First-principles data

Calculations on Ba2ZrSnO6 (Fm-3m, No. 225) (external pressure of 6 GPa) with HSE06@PBE yield a calculated minimum direct band gap of 6.505 eV. When BaZr0.5Sn0.5O3 (alloy, Pm-3m) at ambient pressure is measured, the band gap is 4.2 eV (UV-vis diffuse reflectance at room temperature). Calculations on matlockite-type bismuth oxychloride with PBE0@PBE yield a calculated minimum direct band gap of 4.810 eV. Experimentally, it has a smallest direct gap of 3.5 eV (298 K, optical absorption).